DFT results

At the DFT (PBEsol) level, AlInO₂ (I4mm) shows a calculated band gap of 2.28 eV.
According to HSE06 hybrid DFT, 2H-molybdenum(IV) telluride (P6₃/mmc) (+2.25% uniaxial deformation along [11̄00], cell otherwise fixed) has a calculated band gap of 1.09 eV. Experiment gives unstrained MoTe2 (2H, P63/mmc) a band gap of 0.88 eV (300 K, infrared measurement at ambient conditions).
At the B3PW91 level, Mg₃Zn₃Se₅Te (P3m1) shows a calculated band gap of 2.05 eV.
According to HSE12s, beryllium telluride (F4̄3m) ((110) in-plane biaxial strain of +2.4%, no out-of-plane cell relaxation) has a calculated band gap of 2.65 eV. In the lab, unstrained BeTe (zinc blende, F-43m) shows a band gap of 2.8 eV (300 K, indirect, optical reflection).
According to rev-vdW-DF2, AuGa (P2₁/m) has a calculated band gap of 0.00 eV. Experiment gives AuGa (B31) a band gap of 0 eV (a metal, no gap).
According to HSEsol, Ta₃Nb₄ (I4/mmm) has a calculated band gap of 0.00 eV.
According to SG4, PdPtBr₆ (R3̄) has a calculated band gap of 0.00 eV.
At the DFT-LDA level, NaGeP (R3m) shows a calculated band gap of 0.45 eV.
According to r2SCANh, Ga₃AlAs₃Sb (R3m) (sheared by +3.6% between the [0001] and [11̄00] axes) has a calculated band gap of 0.77 eV.
At the SOGGA level, Ca₂RuZn₆ (P3̄m1) shows a calculated band gap of 0.00 eV.
According to r2SCAN meta-GGA, BaCa4Te5 (C2/m) has a calculated band gap of 1.92 eV.
According to DFT-LDA, MoAu₃ (R3̄m) has a calculated band gap of 0.00 eV.